When unstrained C (phase not stated) is measured, the band gap is 5.3 eV. With LDA, we obtain for C in R-3m (+2.4% shear strain between [1-100] and [0001]) a calculated band gap E_g of 0.00 eV.

With WC, we obtain for CaNi₂LiZn₂ in #164 a calculated band gap E_g of 0.00 eV.

Calculations on magnesium cyanamide (MgCN₂) in #166 (+0.75% shear deformation between [112̄0] and [11̄00]) with PBE0 yield a calculated band gap E_g of 5.91 eV.

Calculations on CaOsRuO6 in P312 (on the lattice of SrOsRuO6) with PBEsol+SOC (remark: doubtful: the gap is so narrow that the bands may be crossed or inverted) yield a calculated band gap E_g of 0.08 eV.

Calculations on SnGe2 in P-3m1 with PBEsol yield a calculated band gap E_g of 0.00 eV.

With vdW-DF-cx, we obtain for Ge2As2Te5 in P-3m1 (-0.75% uniaxial strain along [11-20]) a calculated band gap E_g of 0.19 eV.

With MS2, we obtain for SnSi5 in I-4m2 (+1.5% uniaxial strain along [001]) a calculated band gap E_g of 0.71 eV.

Measurements on unstrained Ru (P63/mmc) find a band gap of 0 eV (a metal, no gap). With AM05, we obtain for hcp Ru in P63/mmc (-1% uniaxial strain along [1-100]) a calculated band gap E_g of 0.00 eV.

Calculations on Cd₂Hg₂SSe₃ in #6 with PBEsol yield a calculated band gap E_g of 0.00 eV.

With r2SCANh, we obtain for KAgSe in #129 a calculated band gap E_g of 1.47 eV.

With TPSSh, we obtain for CaAlAsO in #186 a calculated band gap E_g of 2.80 eV.

Calculations on Tl₂PdHgCl₆ in #12 (+3% shear deformation between [001] and [010]) with HSE06 yield a calculated band gap E_g of 2.83 eV.

With HSE06, we obtain for In5Ga2P5As2 in R3m a calculated band gap E_g of 0.91 eV.

Measurements on unstrained Ga2O3 (β, C2/m) find a band gap of 4.7 eV. Calculations on monoclinic gallium oxide (under biaxial strain of +2.4% in the (100) plane) with r2SCAN+D4 yield a calculated band gap E_g of 2.95 eV.

Calculations on CsSrTlI₆ in #149 (lattice parameters set to CsSrInI₆ values) with HSE06 yield a calculated band gap E_g of 1.80 eV.

With PBEsol, we obtain for Pt6Zn2N in P4/mmm (on the lattice of Ni6Zn2N) a calculated band gap E_g of 0.00 eV.

Calculations on RhAsSe in #198 with HISS yield a calculated band gap E_g of 1.93 eV.

With HISS+SOC, we obtain for ZrTeS₄ in #12 a calculated band gap E_g of 1.56 eV.

Calculations on Y2Fe4Si3Ge in Amm2 (+2.4% biaxial strain in the (001) plane, other dimensions held) with HISS+SOC yield a calculated band gap E_g of 0.00 eV.

Calculations on GeSb₄Se₇ in #164 (+1.5% shear deformation between [11̄00] and [0001]) with TPSS (remark: doubtful: the gap is so narrow that the bands may be crossed or inverted) yield a calculated band gap E_g of 0.10 eV.

Calculations on ScIn₂N₃ in #164 (under biaxial strain of -0.5% in the (0001) plane) with HSE06 yield a calculated band gap E_g of 2.25 eV.

Calculations on B₂NAs in #31 (lattice parameters set to B₂NP values) with PBEsol yield a calculated band gap E_g of 0.00 eV.

When unstrained Ti2Rh (phase not stated) is measured, the band gap is 0 eV (a metal, no gap). Calculations on Ti2Rh in I4/mmm (-2.4% biaxial strain in the (001) plane) with HSE06 yield a calculated band gap E_g of 0.00 eV.

With HSE06+D3(BJ), we obtain for Cu3AuF8 in C2/m (remark: not the ground state) a calculated band gap E_g of 2.77 eV.

Calculations on KCoSe₂ in #160 with HSE06 yield a calculated band gap E_g of 1.48 eV.

With revPBE0, we obtain for KBa₂SbO₅ in #71 a calculated band gap E_g of 5.04 eV.

With HSE06, we obtain for Be₂SnZn₂Se₅ in #44 a calculated band gap E_g of 0.89 eV.

Calculations on Al₄AsBi₃ in #25 with LMBJ yield a calculated band gap E_g of 0.40 eV.

Calculations on ReVB2 in Amm2 with HSE06 yield a calculated band gap E_g of 0.00 eV.

Calculations on LuNiSiN in #129 with HSE06 yield a calculated band gap E_g of 0.00 eV.

When unstrained SnO2 (tetragonal, P42/mnm) is measured, the band gap is 3.6 eV. With HSE06, we obtain for rutile tin dioxide (ε_biax = +1.5% in the (100) plane, all other strains zero) a calculated band gap E_g of 2.42 eV.

Calculations on Zr₂Ir₃Cd₂ in #166 (under uniaxial strain of +2.4% in the [11̄00] direction, other dimensions fixed) with HSEsol yield a calculated band gap E_g of 0.00 eV.